Calculated properties

Compound; Space group; Case; Theory; Remark; Result; experiment
MgZnSe2; P3m1; +1.5% uniaxial strain along [11-20]; DFT (PBE); -; mean transverse strain -0.479 %; -
Tl₃B₂Ta₂NbO₁₂; Amm2, orthorhombic; using the K₃B₂Ta₂NbO₁₂ cell parameters; r2SCAN meta-GGA; -; hole mass (harmonic mean over directions) 1.022 m_e; -
ZrHf₃Se₈; C2/m, monoclinic; -2.4% biaxial strain parallel to (100); DFT (PBEsol); -; calculated band gap 0.00 eV; -
Al₃GaAs₃Sb; Pmm2, orthorhombic; -; PBEsol+D3(BJ); doubtful: it includes the strain energy of another functional's geometry; formation energy -0.23 eV/atom; -
Zr3Ag; Pm-3m; -1.5% biaxial strain in the (001) plane; r2SCAN meta-GGA; -; "density of states within about 0.2 eV of the Fermi level 1.317 states/eV per atom; mean Fermi velocity 2.712 10⁵ m/s; energy relative to the unstrained cell 3.661 meV/atom; mean in-plane stress, positive in tension -1.756 GPa"; -
h-BN; P63/mmc; -; rev-vdW-DF2; -; mean electron effective mass 0.52 m_e; -
GaFe₃Mo₃Ge; Pm, monoclinic; -; DFT (PBE); -; net magnetic moment 0.78 μB/atom; -
MnScO₃; R3̄c, rhombohedral; -; DFT (PBE); -; "density of states within about 0.2 eV of the Fermi level 0.121 states/eV per atom; spin polarisation near the Fermi level 96.17 %; largest spin moment on one atom 3.272 μB"; MnScO3 (hexagonal, P63cm): ordered moment 4 μB (for Mn, 4.2 K, approximate)
Si; Pm-3m; started as R-3m; PET-OMAD-S (machine-learned potential); doubtful: it includes the strain energy of another functional's geometry; energy relative to the Pm-3m structure -1.16 meV/atom; -
Pt₂WS₆; -; 2D slab; RPBE; -; work function 4.83 eV; -
Zr3CN2; C2/m; C2/m order with 56% unlike pairs; PET-OMat-S (machine-learned potential); -; volume 12.4 Å³/atom; -
nickel orthotellurate; R3, rhombohedral; -2% biaxial strain parallel to (0001); MACE-MPA-0 (machine-learned potential); -; volume 10.5 Å³/atom; unstrained Ni3TeO6 (R3): volume 10.34 Å³/atom (diffraction)
AgZrTeSe; R3m, rhombohedral; under 4 GPa pressure; DFT (PBEsol); -; "lattice constant a 3.700 Å; lattice constant c 21.97 Å; density 7.760 g/cm³; mean distance to the nearest neighbour 2.761 Å; shortest distance from Te to its first shell of neighbours 2.875 Å; longest distance from Te to its first shell of neighbours 2.915 Å"; -
GaInN₂; P3m1, trigonal; ordered P3m1 structure with 38% unlike-atom pairs; GFN1-xTB (tight binding); -; volume 15.0 Å³/atom; -
zinc-blende gallium(III) arsenide; F4̄3m, cubic; -; GFN1-xTB (tight binding); -; volume 24.1 Å³/atom; volume 22.59 Å³/atom (diffraction)
tetragonal perovskite BTO; -; -2% biaxial strain parallel to (110); BLYP; doubtful: it relaxed to a cell whose proportions differ from the given one's by over 8%; "energy relative to the unstrained cell 7.914 meV/atom; mean in-plane stress, positive in tension -4.260 GPa"; -
In₂MoRbF₆; Fm3̄m, cubic; -; DFT (PBEsol); -; largest spin moment on one atom 2.477 μB; -
W₂NbSi₆; C222, orthorhombic; -; DFT (PBEsol); -; longest distance from Si to its first shell of neighbours 2.733 Å; -
V4MoN5; R-3m; -; MACE-MPA-0 (machine-learned potential); -; formation energy -0.87 eV/atom; -
AlGa₂BAs₄; R3m, rhombohedral; -; PET-OMat-S (machine-learned potential); -; "shear modulus (Hill average) 42.61 GPa; Young's modulus (Hill average) 106.1 GPa; elastic constant C11 125.4 GPa; elastic constant C12 41.01 GPa; elastic constant C13 33.91 GPa; elastic constant C33 156.5 GPa"; -
BiSb₃Se₂Te₄; -; 2D slab; HSE06 hybrid DFT; -; electron affinity 4.39 eV; -
Ge3Si; P-4m2; -; r2SCAN meta-GGA; -; calculated smallest direct gap 0.884 eV; -
TiCrCO; Cm, monoclinic; -; DFT (PBEsol); -; formation energy -1.33 eV/atom; -
Ga2NP; P-4m2; -; DFT (PBEsol); -; "shear modulus (Hill average) 66.68 GPa; Young's modulus (Hill average) 168.4 GPa; elastic constant C11 220.8 GPa; elastic constant C12 48.90 GPa; elastic constant C13 87.72 GPa; elastic constant C33 174.1 GPa"; -